Simulation summary

Cu6Fe2SnS8 in P-4m2 was studied in PBE, where its net magnetization equals 0.00 Bohr magnetons per atom.
Within HSE06, NaAg2PS4 in I-42m is found to have a theoretical smallest valence-to-conduction band separation at the same k-point of 3.19 eV.
Within r2SCAN, LuLiO₂ in C2/c is found to have an atomic volume of 11.8 A^3/atom.
Within r2SCAN+rVV10, CrLi₃I₄Br₂ in C2 is found to have a theoretical band gap of 1.10 eV.
MnNaB₂O₅ in C2/c (element: Na) was studied in r2SCAN+U, where its average binding energy of the Na atoms equals 3.90 eV per atom, its average voltage for full Na extraction equals 3.90 V, its volume expansion on Na insertion, relative to the empty host equals 15.6 %, its energy of the fully Na-extracted structure relative to competing phases equals 83 meV atom⁻¹ and its average deinsertion voltage V_av (100% of Na removed) equals 3.90 V.
Co₃FeP₄ in Pmc2₁ was studied in PBE, where its atomic volume equals 11.4 A^3/atom.
Au₆CaSi₂ in I4/mmm was studied in r2SCAN, where its B_0 equals 118 GPa.
MgEu₂Si₂ in P4/mbm was studied in r2SCAN, where its net magnetization equals 2.85 Bohr magnetons per atom.
SbP6Cl3 in P31m was studied in r2SCAN+rVV10, where its atomic volume equals 24.9 A^3/atom.
Within rev-vdW-DF2, GaAuCl₄ in P1̄ is found to have an E_form of -0.89 eV per atom.
NaFeS2 in P41212 was studied in r2SCAN, where its net magnetization equals 0.00 Bohr magnetons per atom.
Within r2SCAN+rVV10, Ba3Sn2O5(OH)4 in P-1 is found to have a net magnetization of 0.00 Bohr magnetons per atom.
Within PBE, U2SbN2 in I4/mmm is found to have a ρ of 11.25 g/cm^3, a decomposition energy (negative if stable) of -155 meV atom⁻¹, an atomisation energy per atom of 6.34 eV per atom and a DOS at E_F of 1.44 per eV per atom. In the lab, it shows a density of 11.116 g/cm³ ((Na0.25Bi0.75)2O2Cl type, X-ray density).
GaPt₃K₂ in R3̄m was studied in rev-vdW-DF2, where its atomic volume equals 19.6 A^3/atom.
Within r2SCAN+rVV10, Mn3Fe2Cl12 in R-3 is found to have an E_form of -1.40 eV per atom.
Ti₂FeNaO₆ in Amm2 was studied in r2SCAN, where its atomic volume equals 12.2 A^3/atom.
FeTiAs in P6̄2m was studied in r2SCAN, where its atomic volume equals 13.9 A^3/atom.
Within r2SCAN, silica in P6₃/mmc is found to have a ρ of 1.58 g/cm^3, a decomposition energy (negative if stable) of 42 meV atom⁻¹ and an atomisation energy per atom of 6.43 eV per atom. As measured, SiO2 (amorphous, fused quartz) has a density of 2200 kg/m³ (298 K). As measured, SiO2 (α-quartz, P3121) has a cohesive energy of 1857 kJ/mol (298 K, atomisation enthalpy at 25 °C).
TiBe₂O₄ in R3̄ was studied in HSE06, where its E_form equals -2.93 eV per atom.
Within r2SCAN, NiLaP in P6̄m2 is found to have an E_form of -1.26 eV per atom.
Within r2SCAN+rVV10, RuRbOF₄ in P2₁/m is found to have an atomic volume of 14.8 A^3/atom.
AgWF8 in Pm was studied in r2SCAN+U, where its maximum local magnetic moment equals 0.36 μB, its saturation magnetisation μ_0M_s equals 0.00 T and its energy of the lowest non-ferromagnetic order relative to the ferromagnetic state equals -35 meV per magnetic atom.
MnCrO3 in R3 was studied in r2SCAN+U, where its theoretical smallest valence-to-conduction band separation at the same k-point equals 1.29 eV.
Within r2SCAN+U, FeLuO₃ orthoferrite is found to have an atomic volume of 11.0 A^3/atom. Measurements on FeLuO3 (Pnma) find a volume of 10.94 Å³/atom (diffraction).
Within PBE, OsW₃ in Pm3̄n is found to have a net magnetization of 0.00 Bohr magnetons per atom.
Within r2SCAN, Ruddlesden-Popper ZrBa₂O₄ in I4/mmm is found to have a high-frequency dielectric constant ε_∞ (r2SCAN) of 4.15.
Within PBE, Ti3Ta4Ru7 in R-3m is found to have a net magnetization of 0.00 Bohr magnetons per atom.
Within r2SCAN+rVV10, BiAuK₂Cs₂ in P6̄m2 is found to have a B_0 of 14 GPa.
Tl₂RbCsF₄ in I4/mmm was studied in r2SCAN, where its net magnetization equals 0.00 Bohr magnetons per atom.
Within r2SCAN+U, manganese orthovanadate in C2/m is found to have an E_form of -2.22 eV per atom.
Within HSE06, AuCs₂OBr in C222₁ is found to have a theoretical smallest valence-to-conduction band separation at the same k-point of 2.80 eV.
Within r2SCAN, BAsO4 in C2221 is found to have an E_form of -1.78 eV per atom.